Calculated properties

According to PBEsol, GaIn2ScN4 in Cm (-0.5% isotropic strain within the (001) plane) (remark: doubtful) has a hole eff. mass (directional harmonic avg.) of 1.170 mₑ.

At the PET-MAD-S 1.6 (machine-learned potential) level, Cd2Pb2Se2TeS in P4/mmm (remark: without LO-TO splitting) shows a highest phonon wavenumber at q = 0 (without LO–TO splitting) of 172 cm⁻¹.

According to PBE+U, Fe4RbO5F in C2/m has a cell volume per atom of 12.6 Å³ per atom.

According to PBEsol, delafossite copper indium oxide has a length of lattice vector a of 3.310 Å, a c-axis length of 17.31 Å, a mass per unit volume of 6.380 g cm⁻³ and a mean nearest-neighbour (NN) spacing of 1.915 Å. As measured, it has a = 3.292, c = 17.388 Å (delafossite).

According to EAM (force field), Al3W in I4/mmm has a cell volume per atom of 16.8 Å³ per atom.

According to MS2, ordered AuGa0.5Al1.5 in Pmmm (under 9 GPa) has a D(E) averaged from about 0.2 eV below to about 0.2 eV above EF of 0.366 states/eV per atom.

According to LDA, hexagonal diamond Si in P63/mmc has a cell volume per atom of 19.7 Å³ per atom. In the lab, Si (Fd-3m) shows a volume of 20.02 Å³/atom (300 K, diffraction).

According to PBEsol, GaIn2P3 in Imm2 (-2.4% [001] uniaxial strain) has a ΔE vs. the undeformed cell of 2.863 meV/atom and a longitudinal stress in uniaxial tension (+) or compression (−) of -1.553 GPa.

According to PBEsol, MnTiPb2O6 in P4/mmm has a D(E) averaged from about 0.2 eV below to about 0.2 eV above EF of 0.153 states/eV per atom, a spin polarization near the Fermi level of 93.66 % and a highest spin magnetic moment among all atomic sites of 2.679 Bohr magnetons.

At the r2SCAN level, V4BiLiO12 in P-1 (under 10 GPa) shows a cell volume per atom of 10.8 Å³ per atom.

At the WC level, Cd3Ga2SiO8 in Cm (remark: doubtful) shows a hole eff. mass (directional harmonic avg.) of 1.951 mₑ.

At the PBE level, an isolated sheet of TiZrPtS6 (+1.5% in-plane biaxial strain) shows an ionization potential (IP) of 6.28 eV.

At the rev-vdW-DF2 level, ordered Sn0.5Ge0.5Se in R3m shows a ΔHf of -0.37 eV/atom.

At the PBEsol level, Zr2LaRbS6 in P4/mmm shows a cell volume per atom of 24.1 Å³ per atom.

According to SevenNet-l3i5 (machine-learned potential), ZnSnMg4O6 in P2/m (remark: without LO-TO splitting) has a highest phonon wavenumber at q = 0 (without LO–TO splitting) of 513 cm⁻¹.

According to r2SCAN+rVV10, Nb2Cr2CN in P4mm has a D(E) averaged from about 0.2 eV below to about 0.2 eV above EF of 0.389 states/eV per atom.

At the LDA level, AlScB2N4 in P1 (P1-type order, 56% pairs of dissimilar atoms) (remark: doubtful: it includes the strain energy of another functional's geometry) shows an energy relative to the Pm ordering of -201.5 meV/atom.

At the MACE-MPA-0 (machine-learned potential) level, NbTaLiRbO6 in R3m shows a B0 of 110 GPa.

At the PET-OMAD-S (machine-learned potential) level, W2ReO9 in Cmmm shows a cell volume per atom of 13.6 Å³ per atom.

At the PET-MAD-S 1.6 (machine-learned potential) level, Cd2Mg5O7 in I4/mmm (-1.5% isotropic strain within the (001) plane) shows a cell volume per atom of 10.5 Å³ per atom.

At the LDA level, GaInCu2O4 in P2/m (-1% [100] uniaxial strain) (remark: doubtful) shows a hole eff. mass (directional harmonic avg.) of 1.035 mₑ.

According to PBEsol, Sn2HfSiO8 in Cmmm ((001) plane strained biaxially by +3%, remaining dimensions unchanged) has a low-frequency dielectric constant of 22.0.

At the LDA level, NbTaTiN3 in Pmm2 shows a D(E) averaged from about 0.4 eV below to about 0.4 eV above EF of 0.431 states/eV per atom.

At the WC level, Na4Fe3ZnAs4 in Pmm2 shows a D(E) averaged from about 0.4 eV below to about 0.4 eV above EF of 0.643 states/eV per atom, a spin polarization near the Fermi level of -29.90 % and a highest spin magnetic moment among all atomic sites of 2.432 Bohr magnetons.

According to PBEsol, copper gallium sulfide in P4/mmm (+3% [001] uniaxial strain, lateral dimensions fixed) has a D(E) averaged from about 0.2 eV below to about 0.2 eV above EF of 0.391 states/eV per atom, an average vF of 6.813 10⁵ m/s, a ΔE vs. the undeformed cell of 7.753 meV/atom and a longitudinal stress in uniaxial tension (+) or compression (−) of 5.104 GPa.

At the rigid-ion Morse (force field) level, Ba2SrTi3O9 in Cmmm (at 5 GPa) shows a cell volume per atom of 12.2 Å³ per atom.

At the r2SCAN level, ZrN in P63/mmc shows a ΔHf of -1.95 eV/atom. Measurements on ZrN (fcc metal lattice, Fm-3m) find a formation enthalpy of -365.3 kJ/mol (298 K).

At the PBE level, Al2FeLa3O9 in P4/mmm (+3% [001] uniaxial strain) shows a length of lattice vector a of 3.796 Å, a c-axis length of 11.87 Å, a mass per unit volume of 6.510 g cm⁻³, a mean nearest-neighbour (NN) spacing of 2.059 Å, a shortest O–X distance (X in the first shell) of 1.898 Å and a longest center-to-vertex distance in the O coordination polyhedron of 2.097 Å.

According to PBEsol, ordered GaSb0.75P0.25 in P-43m has an empirical Vickers hardness estimate of 5.133 GPa, a polycrystalline longitudinal sound velocity of 4.381 km s⁻¹, a shear sound speed (polycrystalline) of 2.524 km s⁻¹ and a ΘD (elastic) of 280.7 K.

According to MACE-MPA-0+D3(BJ) (machine-learned potential), SnSiO4 in Cc has a ΔHf of -2.21 eV/atom.

According to MACE-MPA-0+D3(BJ) (machine-learned potential), ordered HgSe0.5Te0.5 in R3m ((10-10) plane strained biaxially by +3%, remaining dimensions unchanged) has a ΔE vs. the undeformed cell of 16.07 meV/atom and a mean in-plane normal stress in the tension-positive convention of 2.508 GPa.

At the vdW-DF-cx level, VNiCu in Imm2 (-1.5% uniaxial strain along [001]) shows a calculated bandgap of 0.00 eV.